{"compound": "C8H6Se2", "space_group": "P21/c", "system": "pressurized to 3 GPa", "method": "PET-OMat-S+D3(BJ) (machine-learned potential)", "remark": "without LO-TO splitting", "highest-frequency Γ mode without LO–TO splitting [cm^-1]": 3192}
{"compound": "Ag4Cd2GeS8Si", "space_group": "Pm", "system": "under biaxial strain of +1% in the (001) plane", "method": "HSE06", "maximum first-shell bond length around silicon [Å]": 2.146, "strain component in the direction normal to (001) [%]": -1.074}
{"compound": "CsLaCdTe3", "space_group": "Cmcm", "system": "+0.75% uniaxial strain along [100]", "method": "HSE06", "lattice constant a [Å]": 4.723, "unit-cell parameter b [Å]": 17.17, "lattice constant c [Å]": 12.25, "ρ [g/cc]": 5.129, "average nearest-neighbor distance ⟨dNN⟩ [Å]": 3.088, "minimum distance from Cd to its nearest neighbors [Å]": 2.812, "experiment": "CsLaCdTe3 (Cmcm): a = 4.639, b = 16.702, c = 12.168 Å (293 K, diffraction, on the paper's own axes); unstrained CsLaCdTe3 (orthorhombic, Cmcm): density = 5.404 g/cm³ (calculated from X-ray cell)"}
{"compound": "Lu2OSn", "space_group": "P4/nmm", "system": "+4.5% [110] uniaxial strain", "method": "SevenNet-l3i5 (machine-learned potential)", "strain energy per atom [meV per atom]": 18.99, "uniaxial stress (tension positive) [GPa]": 6.542}
{"compound": "AsSe2", "space_group": "C2/m", "method": "PET-MAD-S 1.6+D3(BJ) (machine-learned potential)", "atomic volume [A^3/atom]": 25.1}
{"compound": "CHf2Mn2Si2", "space_group": "I4/mmm", "system": "ferromagnetic", "method": "r2SCAN", "net magnetic moment μ [μB per atom]": 0.39}
{"compound": "Fe5GaGeMn", "space_group": "Amm2", "system": "+1% [010] uniaxial strain", "method": "PBEsol", "lattice constant a [Å]": 4.087, "unit-cell parameter b [Å]": 5.131, "lattice constant c [Å]": 8.754, "ρ [g/cc]": 8.621, "average nearest-neighbor distance ⟨dNN⟩ [Å]": 2.458, "minimum distance from Fe to its nearest neighbors [Å]": 2.427}
{"compound": "Mg3Se2Te2Zn", "space_group": "Pmm2", "method": "r2SCAN", "bulk modulus K [GPa]": 46}